According to LDA (VWN), hexagonal NiCu [#187] (external pressure of 2.5 GPa) (remark: doubtful) has a net spin moment of 0.00 Bohr magnetons per atom. In experiments on NbP (I41md), the band gap is 0 eV (a metal, no gap). According to AM05, hexagonal NbP [#194] (atoms initially in the NiAs-type arrangement) has a calculated bandgap energy of 0.00 eV. According to MACE-MPA-0 (machine-learned potential), tetragonal NbSi$_{3}$C$_{4}$ [#115] has a softest optical mode frequency at q = 0 (negative if unstable) of 132.8 cm-1. According to PET-MAD-S 1.6 (machine-learned potential), trigonal MoSiC$_{2}$ [#156] has a second-order elastic constant C$_{44}$ of 50.24 GPa, a VRH Poisson's ratio of 0.325, a longitudinal wave velocity of the polycrystalline aggregate of 7.807 km/s, a polycrystalline transverse sound velocity of 3.976 km/s and a Debye temperature from elastic wave velocities of 588.1 K. At the Stillinger-Weber (force field) level, trigonal ordered ZnSe$_{0.5}$Te$_{0.5}$ [#156] (external pressure of 8 GPa) (remark: without LO-TO splitting) shows an ω$_{max}$(Γ) of 340 cm-1. At the AM05 level, monoclinic ordered Hf$_{0.6}$Zr$_{0.4}$N [#12] (-1% axial strain in the [100] direction) shows a DOS near E$_{F}$ (about ±0.2 eV) of 0.315 states/eV per atom. When TlS (I4/mcm) is measured, the formation enthalpy is -52.72 kJ/mol (298 K). At the rSCAN level, TlSe-type TlS (remark: doubtful: it includes the strain energy of another functional's geometry) shows a formation enthalpy of -0.32 eV per atom. At the PBEsol level, Pb2SSe [P4/mmm] (+1% uniaxial strain along [001]) shows a volume per atom of 27.3 Å3/atom. According to vdW-DF-cx, 3R-TaS$_{2}$ [#160] has a ρλ figure of merit for basal-plane transport of 10.95 10⁻¹⁶ Ω m² and a c-axis resistivity–mean free path product of 343.5 10⁻¹⁶ Ω m². Experimentally, CrSi2 (P6222) has a smallest direct gap of 0.67 eV (optical absorption). At the PBE level, C40 CrSi2 [P6222] shows a calculated E$_{g}$ (direct) of 0.512 eV. At the PBE level, monoclinic ordered Hf$_{0.4}$Zr$_{0.6}$Se$_{2}$ [#12] (+0.75% axial strain in the [010] direction) shows a length of lattice vector a of 12.59 Å, a b-axis length of 5.040 Å, a length of lattice vector c of 11.94 Å, a ρ of 7.039 g/cm^3, an average nearest-neighbor distance ⟨d$_{NN}$⟩ of 2.687 Å and a shortest Hf–neighbor distance in the first coordination shell of 2.660 Å. According to WC, rhombohedral AlScLa$_{2}$O$_{6}$ [#148] ((0001) biaxial strain, ε = +1.6%) has a calculated bandgap energy of 4.13 eV. According to PBE, orthorhombic TiZrBa$_{2}$O$_{6}$ [#38] (+0.5% axial strain in the [100] direction) has a volume per atom of 14.5 Å3/atom. According to PET-OMat-S (machine-learned potential), trigonal CuMgTe$_{2}$ [#156] has a formation enthalpy of -0.38 eV per atom. At the PBEsol level, orthorhombic Al$_{2}$Ga$_{2}$SbAs$_{3}$ [#38] (-0.75% axial strain in the [010] direction) shows a ΔE vs. the undeformed cell of 0.433 meV atom⁻¹ and a stress along the uniaxial loading direction (positive for tension) of -0.766 GPa. At the revTPSS level, LiPtF6 [R-3] shows a DOS near E$_{F}$ (about ±0.2 eV) of 0.988 states/eV per atom. At the PBE level, Li2MgCd [Fm-3m] (remark: without LO-TO splitting) shows an ω$_{max}$(Γ) of 320 cm-1. At the PET-OMat-S+D3(BJ) (machine-learned potential) level, In3P2As [Cm] (-3% biaxial strain in the (001) plane) shows a volume per atom of 25.5 Å3/atom. According to RPBE, monoclinic NiFeO$_{2}$ [#12] (-1% axial strain in the [010] direction) has a volume per atom of 9.8 Å3/atom. At the LDA level, monoclinic ordered PtGe$_{0.25}$Si$_{0.75}$ [#6] ((100) biaxial strain, ε = -3.6%) shows a calculated bandgap energy of 0.00 eV. At the PET-MAD-S 1.6 (machine-learned potential) level, trigonal NbMo$_{2}$N$_{3}$ [#164] shows a softest optical mode frequency at q = 0 (negative if unstable) of -134.9 cm-1. According to PBEsol, alpha-Ga2O3 [R-3c] (+2% uniaxial strain along [0001]) has a hole conductivity effective mass (directional harmonic mean) of 1.302 m_e, a ΔE vs. the undeformed cell of 3.273 meV atom⁻¹ and a stress along the uniaxial loading direction (positive for tension) of 5.670 GPa. According to MACE-MPA-0 (machine-learned potential), monoclinic ordered Ge$_{0.25}$Si$_{0.75}$ [#8] (+1% axial strain in the [001] direction) has a volume per atom of 22.6 Å3/atom. At the SevenNet-l3i5 (machine-learned potential) level, CuAu-ordered In$_{0.5}$Ga$_{0.5}$Sb [#115] shows a bulk modulus B of 32 GPa.